Q: What does PET-OMAD-S (machine-learned potential) give for CuAsSe2 (space group P-4m2)?
A: The energy of formation is 0.02 eV/atom.
Measurements on CuAsSe2 (phase not stated) find a formation enthalpy of -0.191 eV/atom (298 K, EMF).

Task: estimate the DFT (PBEsol) result for magnesium cobalt oxide (MgCoO2) (space group Cm) (remark: not the ground state; doubtful: it includes the strain energy of another functional's geometry).
Answer: energy of formation -1.63 eV/atom

Task: estimate the LAK result for MgCd3Zn3Se7 (space group R3m) (remark: doubtful: it includes the strain energy of another functional's geometry).
Answer: energy of formation -0.91 eV/atom

Task: estimate the DFT (r2SCAN) result for CdCuGeSiO6 (space group R3).
Answer: energy of formation -1.76 eV/atom

Task: estimate the SevenNet-l3i5 (machine-learned potential) result for TiTa2NbCo8 (space group P3m1).
Answer: energy of formation -0.27 eV/atom

Q: What does DFT (PBE) give for Sn2SSe3 (space group P3m1) (remark: doubtful: it includes the strain energy of another functional's geometry)?
A: The energy of formation is -0.04 eV/atom.

Q: What does DFT (r2SCAN) give for Mo6PtAl intermetallic (space group Pm-3) (remark: doubtful: it includes the strain energy of another functional's geometry)?
A: The energy of formation is -0.19 eV/atom.

Task: estimate the SCAN result for magnesium zinc oxide (MgZn3O4) (space group Cm) (remark: doubtful: it includes the strain energy of another functional's geometry).
Answer: energy of formation -1.99 eV/atom

Q: What does DFT (PBEsol) give for Mn2AuIn intermetallic (space group P4/mmm)?
A: The energy of formation is 0.12 eV/atom.

Q: What does DFT-LDA give for gallium aluminum antimonide (Ga6AlSb7) (space group Imm2) (remark: doubtful: it includes the strain energy of another functional's geometry)?
A: The energy of formation is -0.15 eV/atom.

Task: estimate the DFT (PBEsol) result for In4AlP4As (space group Imm2).
Answer: energy of formation -0.25 eV/atom

Task: estimate the DFT (PBE) result for HfTi3Ge2Si6 (space group P2).
Answer: energy of formation -0.48 eV/atom

Q: What does TPSS give for strontium nickel oxide (Sr3Ni2O5) (space group Immm) (remark: doubtful: it includes the strain energy of another functional's geometry)?
A: The energy of formation is -2.03 eV/atom.

Task: estimate the revPBE result for PbAl2TiO6 (space group P4/mmm) (remark: doubtful: it includes the strain energy of another functional's geometry).
Answer: energy of formation -2.05 eV/atom

Task: estimate the DFT (PBE) result for cubic perovskite SrNbO3 (space group Pm-3m).
Answer: energy of formation -2.84 eV/atom

Q: What does DFT (PBEsol) give for lanthanum lutetium aluminum oxide (LaLuAl2O6) (space group Pm)?
A: The energy of formation is -3.15 eV/atom.

Task: estimate the AM05 result for VSi (space group Cmmm).
Answer: energy of formation -0.44 eV/atom

Task: estimate the DFT (r2SCAN) result for ZrGeO4 (space group Cmmm).
Answer: energy of formation -2.71 eV/atom

Task: estimate the DFT (PBE) result for MgMnOTe (space group Pm).
Answer: energy of formation -0.96 eV/atom

Task: estimate the DFT (PBE) result for hafnium niobium oxide (HfNbO4) (space group P21/c).
Answer: energy of formation -2.98 eV/atom

Q: What does DFT (PBE) give for cadmium scandium tin oxide (CdSc2SnO6) (space group P-6m2) (remark: doubtful: it includes the strain energy of another functional's geometry)?
A: The energy of formation is -2.13 eV/atom.

Q: What does LAK give for sodium zirconium molybdenum oxide (Na2ZrMoO6) (space group R3) (remark: doubtful: it includes the strain energy of another functional's geometry)?
A: The energy of formation is -2.69 eV/atom.

Task: estimate the DFT (PBEsol) result for zinc mercury selenide (Zn3HgSe4) (space group Pm).
Answer: energy of formation -0.53 eV/atom

Q: What does DFT (PBEsol) give for ilmenite-type LiTaO3 (remark: doubtful: it includes the strain energy of another functional's geometry)?
A: The energy of formation is -2.73 eV/atom.
When LiTaO3 (rhombohedral, R3c) is measured, the formation enthalpy is -1416 kJ/mol (powder, 298 K, oxide melt solution calorimetry with thermochemical cycle).

Task: estimate the DFT-LDA result for SnGeBi4Te8 (space group C2/m) (remark: doubtful: it includes the strain energy of another functional's geometry).
Answer: energy of formation -0.14 eV/atom

Task: estimate the DFT (PBEsol) result for yttrium niobium oxide (YNbO4) (space group I-4m2).
Answer: energy of formation -3.18 eV/atom

Task: estimate the PET-MAD-S 1.6 (machine-learned potential) result for indium gallium aluminum nitride (InGaAlN3) (space group Cm).
Answer: energy of formation -0.77 eV/atom

Task: estimate the MACE-MPA-0 (machine-learned potential) result for Ta2Si3C5 (space group P3m1).
Answer: energy of formation -0.10 eV/atom

Q: What does DFT (r2SCAN) give for In6PAs5 (space group Pm)?
A: The energy of formation is -0.39 eV/atom.

Task: estimate the PET-OMat-S (machine-learned potential) result for TlGaSSe (space group R3m) (remark: doubtful: it includes the strain energy of another functional's geometry).
Answer: energy of formation -0.31 eV/atom

Task: estimate the MACE-MPA-0 (machine-learned potential) result for cubic GeTe (remark: doubtful: it includes the strain energy of another functional's geometry).
Answer: energy of formation -0.10 eV/atom
As measured, GeTe (R3m) has a formation enthalpy of -32.64 kJ/mol (298 K).

Q: What does PBE+U give for BaNdFe2O5 (space group Pmma)?
A: The energy of formation is -2.58 eV/atom.